compound	space group	system	functional	remark	result	measured
ordered MgHf0.5Zr0.5N2	P2/m	-1% (001) biaxial strain	MGGAC	doubtful	electron band mass 0.38 m0	-
CH3SiNO	Pnma	-	r2SCAN+D3(BJ)	doubtful	lattice parameter b 6.270 Å; unit cell dimension c 6.932 Å	a = 7.96, b = 6.52, c = 7.1 Å (single crystal, 138 K, single-crystal X-ray diffraction, on the paper's own axes)